## In1 S2 Sc1 (P3̄m1, no. 164)
RPA@r²SCAN results
enthalpy of formation: -1.55 eV atom⁻¹

## Se1 Ta2 (P4/nmm, no. 129), -2% biaxial strain in the (001) plane
r²SCAN+D3(BJ) results
calculated band gap: 0.00 eV
observed: unstrained Se1 Ta2 (P4/nmm): band gap 0 eV (a metal, no gap)

## wurtzite ZnSe (P63mc)
r²SCAN results
atomic volume: 22.8 Å3/atom
observed: volume 22.39 Å³/atom (diffraction)

## InAl4P2As3 (Imm2), on the lattice of InGa4P2As3
GGA-PBEsol results
mh* (harmonic average over directions): 0.368 m0

## Ca1 O8 P4 Sr1 (Cm, no. 8)
DFT-LDA results
mh* (harmonic average over directions): 1.177 m0

## CO2 (P42/mnm), at 2 GPa
rVV10 results
remark: doubtful: two programs disagree under rVV10
mh* (harmonic average over directions): 2.359 m0

## SiTe (Cmc21), started as Cmc21
M06 results
calculated band gap: 1.56 eV
observed: SiTe (amorphous): optical gap 1.24 eV (mobility edge to mobility edge transition, pump-probe reflectivity)

## Co2 Hf2 Pt1 (P4/mbm, no. 127)
GGA-PBEsol results
atomic volume: 15.0 Å3/atom